DFT results

Crystal & Space group & Case & Method & Remark & Calculated band gap [eV] & experiment \\
\hline
Sr2YLuAg2Se6 & Cm, monoclinic & - & DSH & - & 1.99 & - \\
ordered GaAs0.75Sb0.25 & P3m1, trigonal & - & r2SCAN meta-GGA & - & 0.00 & GaAs0.75Sb0.25 (alloy, F-43m): band gap 1.08 eV (film, 300 K, photoemission) \\
MgAgInSn & Cm, monoclinic & - & HSE06 hybrid DFT & - & 0.00 & - \\
TiSi4C5 & I-4 & +1.2% biaxial strain in the (001) plane & r2SCANh & - & 2.81 & - \\
ZnTe & Pmmn & - & DD-RSH-CAM & - & 2.46 & ZnTe (cubic, F-43m): band gap 2.25 eV (300 K) \\
monoclinic Ag2CO3 & - & +0.75% biaxial strain in the (010) plane & r2SCAN meta-GGA & - & 0.84 & unstrained Ag2CO3 (monoclinic, P21/m): band gap 2.5 eV \\
Gd2MnCo2 & Immm, orthorhombic & - & HISS & not the ground state; doubtful: it relaxed to a cell whose proportions differ from the given one's by over 8% & 0.00 & - \\
CuAg2C3N3S3 & Cm, monoclinic & - & DFT-LDA & - & 1.93 & - \\
GaAl2As3 & Imm2, orthorhombic & at 3 GPa & B3PW91 & - & 2.45 & - \\
ZrCuSiAs-type CeCuOSe & P4/nmm & on the lattice of CeCuOTe & HSE06 hybrid DFT & doubtful & 2.08 & - \\
Ag2HgGeTe4 & I-4, tetragonal & -0.75% biaxial strain in the (001) plane & B1WC & - & 0.50 & - \\
Mg2YPd2 & I4/mmm, tetragonal & - & HSE06 hybrid DFT & - & 0.00 & - \\
CsCa2InCl6 & R3 & - & HSE06 hybrid DFT & - & 4.92 & - \\
RbCN & Pmmn & on the lattice of KCN & DD-PBE0 & - & 9.32 & - \\
ordered Sn0.25Ge0.75O & Pm, monoclinic & - & N12-SX & - & 1.53 & - \\
Cu2Sc2STe3 & C2 & +0.5% biaxial strain in the (100) plane & r2SCANh+SOC & - & 0.37 & - \\
KIF2 & P63/mmc, hexagonal & - & HSEsol & - & 2.93 & - \\
IrRh & R-3m, rhombohedral & - & HISS+SOC & - & 0.00 & - \\
NaBaP & P4/nmm & - & B3PW91 & - & 1.58 & - \\
BeCdO2 & I-42d, tetragonal & at 12 GPa & QSGW & - & 4.21 & - \\
CsRbLi2Se2 & P4mm & on the lattice of CsKLi2Se2 & M06-SX & - & 3.38 & - \\
BaAlGaTe4 & P-42m, tetragonal & - & N12 & - & 1.02 & - \\
Sr2GeSiN4 & I-4, tetragonal & on the lattice of Ca2GeSiN4 & TASK & - & 5.04 & - \\
Ga3Al3P2Sb4 & P3m1, trigonal & -0.75% uniaxial strain along [11-20] & r2SCAN meta-GGA & - & 0.00 & - \\
Ba2Sr2Ti2Te7Se & P1, triclinic & - & HSE06 hybrid DFT & - & 1.68 & - \\
YCuOTe & P4/nmm & - & LDA (VWN) & - & 1.31 & - \\
In2Al2P3As & Amm2, orthorhombic & - & HSE06 hybrid DFT & - & 2.06 & - \\
delafossite PdCoO2 & R-3m, rhombohedral & at 2.5 GPa & HSE06 hybrid DFT & - & 0.00 & PdCoO2 (delafossite, R-3m) at ambient pressure: band gap 0 eV (metallic, no gap) \\
ZrVPb & I4/mmm & on the lattice of ZrVSb & PBEsol+DMFT & - & 0.00 & - \\
Mo7Ir & Pm-3 & - & HSE06 hybrid DFT & - & 0.00 & - \\
Ni2Si & Fm-3m, cubic & - & HSE06 hybrid DFT & - & 0.00 & Ni2Si (Pnma): band gap 0 eV (metallic, no gap) \\
NbMoGe2Si2 & Amm2, orthorhombic & - & r2SCAN meta-GGA & - & 0.00 & - \\